First-principles data

[r2SCAN meta-GGA] trigonal LiBO₂ (P3₁21): volume per atom = 7.0 Å3/atom; vs measured: LiBO2 (P21/c): volume = 9.26 Å³/atom (diffraction)
[r2SCAN meta-GGA] Sr2Zn2SnN4 (R-3m): volume per atom = 13.9 Å3/atom
[r2SCAN+rVV10] InGeAsSe (P-3m1): volume per atom = 26.7 Å3/atom
[r2SCAN meta-GGA] orthorhombic Cr₂F₇ (Imma): volume per atom = 13.4 Å3/atom
[r2SCAN meta-GGA] cubic Li₃VO₄ (P-43m): volume per atom = 16.5 Å3/atom; vs measured: Li3VO4 (Pmn21): volume = 10.65 Å³/atom (diffraction)
[r2SCAN+rVV10] monoclinic PtIBr (Cm): volume per atom = 30.4 Å3/atom
[HSEsol] orthorhombic CsKP₃ (Fmmm): volume per atom = 30.5 Å3/atom
[r2SCAN meta-GGA] tetragonal ordered Ga₀.₅Al₀.₅P (P-4m2): volume per atom = 20.4 Å3/atom